Computed values

Crystal & Space group & Functional & Volume [Å³/atom] & observed \\
\hline
K3(SeO4)F & I4/mcm & r²SCAN & 17 & - \\
Ir1 O6 Sr1 Ti1 & #149 & r²SCAN & 14 & - \\
O12 Pu3 Sr5 & #38 & r2SCAN+U & 16 & - \\
Bi1 La1 Pd1 & #194 & r2SCAN+rVV10 & 26 & - \\
Ga4 Mg1 Pt2 Sr1 & #38 & r²SCAN & 19 & - \\
Ca4 In1 Ru1 & #15 & r²SCAN & 29 & - \\
Fe2 Hf1 Ti3 & #123 & r²SCAN & 15 & - \\
Fe1 Mg1 Mn1 O4 & #91 & r2SCAN+U & 11 & - \\
Am1 Na2 Se3 & #12 & r2SCAN+rVV10 & 26 & - \\
Co3 Ni3 Te8 & #166 & r²SCAN & 21 & - \\
Hf1 Nb1 Ti3 & #2 & r²SCAN & 18 & - \\
Ga1 La3 Zn2 & #65 & r²SCAN & 27 & - \\
LaAuGe & P-6m2 & r²SCAN & 24 & LaAuGe (P63mc): volume 23.45 Å³/atom (diffraction) \\
Cd1 Cr1 Cs2 S4 & #70 & r2SCAN+rVV10 & 31 & - \\
Na3 Pa1 Se6 Y2 & #12 & r2SCAN+rVV10 & 25 & - \\
Ag2 Au8 Ta1 & #71 & r²SCAN & 18 & - \\
Al1 F6 Ni1 Pd1 & #15 & r2SCAN+U & 13 & - \\
FeRh4Cu & P4/mmm & r²SCAN & 13 & - \\
Sr2NiPoO6 & C2/m & r2SCAN+U & 13 & - \\
Ag2 F8 Hf1 & #164 & r²SCAN & 15 & - \\
Co8 Ni1 Y3 & #166 & r²SCAN & 15 & - \\
B33 HfPt & #63 & r²SCAN & 19 & HfPt (Pm-3m): volume 16.85 Å³/atom (diffraction) \\
Ca1 Hf1 Na2 O4 & #10 & r²SCAN & 13 & - \\
Au1 Ba2 Ga5 & #63 & r²SCAN & 25 & - \\